First-principles data

At the r²SCAN level, TaScMg2N4 [#119] shows a volume of 10.6 Å³/atom.
According to r²SCAN, LuSbO4 [C2/c] has a volume of 12.0 Å³/atom.
At the r²SCAN+rVV10 level, RhNbSb [#216] shows a volume of 19.6 Å³/atom.
At the GGA-PBEsol level, NbN [P-62m] shows a volume of 11.2 Å³/atom. In experiments on NbN (Fm-3m), the volume is 10.57 Å³/atom (diffraction).
At the r²SCAN+D4 level, Bi2TeO6 [#14] shows a volume of 13.1 Å³/atom.
According to r²SCAN, ZnMnCaP2 [#156] has a volume of 19.2 Å³/atom.
According to GGA-PBEsol, Rb3Au3P2 [R-3m] has a volume of 28.2 Å³/atom.
According to r²SCAN+rVV10, Mn2KPSe [#63] has a volume of 22.6 Å³/atom.